crystal, symmetry, system, functional, remark, average volume per atom [Å3/atom], expt.
tetragonal CoFeLa6Sn2, "I4mm, no. 107", -2% uniaxial strain along [100], SevenNet-l3i5 (machine-learned potential), doubtful, 31.0, -
orthorhombic MoS4Ta, "Pmmn, no. 59", -, rVV10, -, 19.3, -
hexagonal boron nitride, -, -1.2% uniaxial strain along [1-100], GFN1-xTB (tight binding), -, 9.1, unstrained BN (P63/mmc): volume 9.04 Å³/atom (diffraction)
triclinic MgNa2S3SeZr, "P1, no. 1", -, HSE06 hybrid DFT, -, 20.8, -
orthorhombic CrOs3, "Pmmn, no. 59", -, HISS, -, 13.0, -
trigonal AgH6RbSi, "P312, no. 149", -, DFT (PBEsol), -, 13.5, -
rhombohedral Bi4Ga7P2Sb, "R3m, no. 160", -, DFT-LDA, -, 27.4, -
rhombohedral Ru4SbSc3, "R-3m, no. 166", -, SevenNet-0 (machine-learned potential), -, 16.4, -
tetragonal BiO4Y, "I41/amd, no. 141", -, r2SCAN meta-GGA, -, 15.6, -
monoclinic ordered Al2SSe1.5Te0.5, "Pm, no. 6", -, r2SCAN+D3(BJ), -, 22.4, -
tetragonal CI4 (tetraiodomethane), "I-42m, no. 121", -0.8% uniaxial strain along [110], PET-MAD-S 1.6+D3(BJ) (machine-learned potential), -, 36.4, -
C12H4Cl4S4, P21/c, at 3 GPa, HSE06+D3(BJ), -, 12.6, "C12H4Cl4S4 (P21/c) at ambient pressure: volume 14.94 Å³/atom (123 K, diffraction)"
tetragonal SiC (carborundum), "I-4, no. 82", -, DFT (PBEsol), -, 10.7, SiC (R3m): volume 10.36 Å³/atom (diffraction)
coesite (silicon dioxide), -, -1.6% uniaxial strain along [001], PET-MAD-S 1.6+D3(BJ) (machine-learned potential), -, 11.2, unstrained SiO2 (C2/c): volume 11.38 Å³/atom (diffraction)
tetragonal CaGe2PdPt, "I-4m2, no. 119", -, r2SCAN meta-GGA, -, 18.8, -
hexagonal CaO3Pd, "P63/mmc, no. 194", -, SevenNet-0 (machine-learned potential), -, 12.8, -